Simulation summary

Within TASK, Ga1 S1 [R-3m] (under biaxial strain of -1% in the (10-10) plane) is found to have a calculated band gap E_g of 2.7 eV. Experimentally, Ga1 S1 (3-layer polytype, R-3m) has a band gap of 2.55 eV (film, room-temperature photoluminescence).
Within r²SCAN+D3(BJ), CdI2-type SiS2 is found to have a calculated band gap E_g of 1.7 eV.
Within evGW0@r²SCAN, Ca3 O4 Zn1 [Amm2] is found to have a calculated band gap E_g of 4.3 eV.
Hf1 S8 Ti1 Zr2 [C2] was studied in DD-r²SCANH, where its calculated band gap E_g equals 1.3 eV.
Hf4 Pt1 Se5 Te5 [P3m1] was studied in HSE06, where its calculated band gap E_g equals 0.0 eV.
Within N12-SX, C10H2Cl2O2S2 [P21/c] is found to have a calculated band gap E_g of 1.5 eV.
C4H6N6O3 [C2/c] (ε_biax = +2.4% in the (001) plane, all other strains zero) was studied in HISS, where its calculated band gap E_g equals 4.1 eV.
D0a NbNi3 was studied in r²SCAN+rVV10, where its calculated band gap E_g equals 0.0 eV.
Al1 As1 Bi3 Ga3 [Pmm2] was studied in HSE06, where its calculated band gap E_g equals 0.0 eV.
Within HSE06, Ge1 Sn1 Y1 [P63/mmc] is found to have a calculated band gap E_g of 0.0 eV.
Within HSE06, Ba2MnMoO6 [Fm-3m] (at 10 GPa) (remark: doubtful) is found to have a calculated band gap E_g of 0.9 eV.
Mo1 N2 V3 [P3m1] was studied in HSE06, where its calculated band gap E_g equals 0.0 eV.
Within HSE03, Ba4 Ge9 Sn3 [Cm] (ε_[001] = +0.8%, uniaxial) is found to have a calculated band gap E_g of 0.0 eV.
Pt3Cu4 [R3m] was studied in vdW-DF2, where its calculated band gap E_g equals 0.0 eV.
Within CAM-B3LYP, stannite-type Cu2CdGeTe4 (+1.5% [110]/[001] shear strain) is found to have a calculated band gap E_g of 2.9 eV.
Within HSE12s, Rh1 Sn2 [I4/mcm] is found to have a calculated band gap E_g of 0.0 eV. Experimentally, it has a band gap of 0 eV (C16, a metal, no gap).
Cl7 Fe1 Te1 [P1] was studied in r²SCAN0, where its calculated band gap E_g equals 4.3 eV.
Within PBEsol+DMFT, Ca1 Co1 Sn1 [P4/nmm] is found to have a calculated band gap E_g of 0.0 eV.
Within HSE06+D3(BJ), VPt3Se6Te2 [P3m1] (+2% uniaxial strain along [11-20], other dimensions held) is found to have a calculated band gap E_g of 0.0 eV.
Within WC, C1 Ge4 Si1 [P3m1] (15 GPa) is found to have a calculated band gap E_g of 0.0 eV.
Ba1 Ca1 F2 [R-3m] was studied in MS-B86bl, where its calculated band gap E_g equals 0.0 eV.
C7H6ClNO2 [P-1] (1.5 GPa) was studied in optB86b-vdW, where its calculated band gap E_g equals 3.4 eV.
P1 S4 Sb1 Te2 [P1] (at the lattice parameters of AsPTe2S4) was studied in HSE06, where its calculated band gap E_g equals 1.3 eV.
greenockite (CdS) was studied in HSE06@PBE, where its calculated band gap E_g equals 2.1 eV. Experimentally, it has a band gap of 2.42 eV (wurtzite, at Γ).